Calculated properties

Task: estimate the r2SCAN result for RhSn4 intermetallic (C2/m, #12).
Answer: lattice constant a 8.943 Å, lattice constant b 8.943 Å and lattice constant c 5.822 Å

Task: estimate the r2SCAN result for Tl2PbHfSe4 (thallium lead hafnium selenide) (C2/c, #15).
Answer: lattice constant a 16.07 Å, lattice constant b 8.551 Å and lattice constant c 7.056 Å
Measurements on it find a = 15.948, b = 8.472, c = 6.973 Å (on the paper's own axes).

Task: estimate the r2SCAN result for Li2Ba2ZrS5 (C2/m).
Answer: lattice constant a 13.66 Å, lattice constant b 4.027 Å and lattice constant c 9.701 Å

Task: estimate the r2SCAN result for LaPd2Ga (P63/mmc).
Answer: lattice constant a 4.435 Å, lattice constant c 9.672 Å, density 8.494 g/cm³, mean distance to the nearest neighbour 2.745 Å and shortest distance between two atoms 2.640 Å

Task: estimate the r2SCAN result for a Pb atom occupying an In lattice site (site 2 of 2) in ordered In0.75Ga0.25As (Pmm2, #25) (substituted fraction x = 1/12).
Answer: lattice constant a 4.246 Å, lattice constant b 8.554 Å, lattice constant c 6.029 Å, mean distance from the doped site to its 4 nearest neighbours 2.788 Å and change in volume per atom 1.520 %

Q: What does r2SCAN give for Y substituting for Ti (15-fold site) in Ti5Ge3 (P63/mcm) (1 in 20)?
A: The lattice constant a is 7.584 Å, the lattice constant c is 5.244 Å, the mean distance from the doped site to its 15 nearest neighbours is 3.126 Å and the change in volume per atom is 2.370 %.

Q: What does r2SCAN give for a Nb atom occupying a Hf lattice site (site 2 of 3) in Hf3W3C4Si2 (P3m1, #156) (with 16.7% niobium)?
A: The lattice constant a is 3.202 Å, the lattice constant c is 17.53 Å, the mean distance from the doped site to its 3 nearest neighbours is 2.221 Å and the change in volume per atom is -0.872 %.

Task: estimate the r2SCAN result for a Pt atom occupying a Pd lattice site in PdCuZn2 intermetallic (P4/mmm, #123) (substituted fraction x = 1/8).
Answer: lattice constant a 3.847 Å, lattice constant c 3.594 Å, mean distance from the doped site to its 12 nearest neighbours 2.662 Å and change in volume per atom 0.109 %